First-principles data

HSE06 run on double perovskite Ba2YSbO6 (#225), Mo_Sb center, 1 in 4 finished: calculated largest energy gap near the Fermi level = 2.251 eV, calculated E_LUMO − E_HOMO = 1.599 eV, net magnetic moment of the simulation cell (spin only) = 1 μ_B, maximum local spin moment = 0.811 μ_B
r2SCAN run on monoclinic silver antimonate (#12) finished: calculated largest energy gap near the Fermi level = 0.653 eV, calculated E_LUMO − E_HOMO = 0.653 eV [measured: AgSbO3 (ilmenite, R-3): band gap = 2.5 eV (ceramic, 300 K, spectroscopic ellipsometry)]
r2SCAN run on trigonal Mg2ZnAs2 (#156), Ag_Mg center (6-fold site), 1 in 12 finished: calculated largest energy gap near the Fermi level = 1.011 eV, calculated E_LUMO − E_HOMO = 0.000 eV
LDA+U+SOC run on PrTlMo2O8 (P4/nnc) (remark: doubtful) finished: calculated largest energy gap near the Fermi level = 3.419 eV, calculated E_LUMO − E_HOMO = 3.419 eV
HSE06 run on monoclinic Sc2In3Ga3N8 (#8), neutral Va_N center (site 1 of 8), 32-atom cell finished: calculated largest energy gap near the Fermi level = 2.046 eV, calculated E_LUMO − E_HOMO = 0.000 eV
r2SCANh run on PbB2Se4 (I422) finished: calculated largest energy gap near the Fermi level = 2.652 eV, calculated E_LUMO − E_HOMO = 2.652 eV
HSE06 run on nordenskiöldine (CaB2SnO6), neutral Va_Ca center, 40-atom cell finished: calculated largest energy gap near the Fermi level = 5.018 eV, calculated E_LUMO − E_HOMO = 0.000 eV, net magnetic moment of the simulation cell (spin only) = 2 μ_B, maximum local spin moment = 0.151 μ_B
vdW-DF run on karrooite (magnesium dititanate) (#63), Ta_Ti center, 1 in 12 finished: calculated largest energy gap near the Fermi level = 3.032 eV, calculated E_LUMO − E_HOMO = 0.000 eV [measured: undoped MgTi2O5 (Cmcm): band gap = 3.6 eV (298 K)]